First-principles data

fcc platinum(110) surface, 6.9 Å thick layer
functional: DFT-PBEsol
γ_surf: 2.27 J/m²
lab value: Pt (Fm-3m): mean surface energy 2.49 J/m² (by extrapolating the liquid's surface tension to 0 K)

trigonal titanium dioxide (TiO2) (P3_221, #154), (10-11) facet, 7.8 Å thick layer
functional: PET-OMAD-S+D3(BJ) (machine-learned potential)
γ_surf: 0.37 J/m²
lab value: TiO2 (rutile, P42/mnm): mean surface energy 2.2 J/m² (anhydrous surface)

hexagonal CaHgSb(10-10) surface (P-62m, #189), 13.8 Å thick layer
functional: PET-OMAD-S (machine-learned potential)
γ_surf: 0.31 J/m²

CdH2 (Fm-3m), (111) surface, 14.6 Å film
functional: DFT-PBE
remark: doubtful: it includes the strain energy of another functional's geometry
γ_surf: -0.24 J/m²

tetragonal hafnia (HfO2) (P4_2/nmc, #137), (100) facet, 3.5 Å thick layer
functional: DFT (LDA)
γ_surf: 1.20 J/m²

orthorhombic YScInN3(010) surface (Imm2, #44), 9.5 Å thick layer
functional: PET-OMAD-S (machine-learned potential)
γ_surf: 0.97 J/m²

breithauptite (nickel antimonide) (P6_3/mmc, #194), (10-10) facet, 3.4 Å thick layer
functional: DFT-PBE
γ_surf: 0.77 J/m²

orthorhombic Ti2NbN3(001) surface (Immm, #71), 13.7 Å thick layer
functional: MACE-MPA-0 (machine-learned potential)
γ_surf: 2.30 J/m²

C54 titanium digermanide(100) surface, 4.9 Å thick layer
functional: r²SCAN+D3(BJ)-ATM
γ_surf: 1.16 J/m²

cubic WAl12(001) surface (Im-3, #204), 7.5 Å thick layer
functional: DFT-PBEsol
γ_surf: 1.31 J/m²

fluorite-type LuH2 (Fm-3m), (110) surface, 7.0 Å film
functional: DFT-PBEsol
γ_surf: 1.41 J/m²

MoRh (P-6m2), (11-20) surface, 4.1 Å film
functional: DFT-PBE
remark: doubtful: it includes the strain energy of another functional's geometry
γ_surf: 2.61 J/m²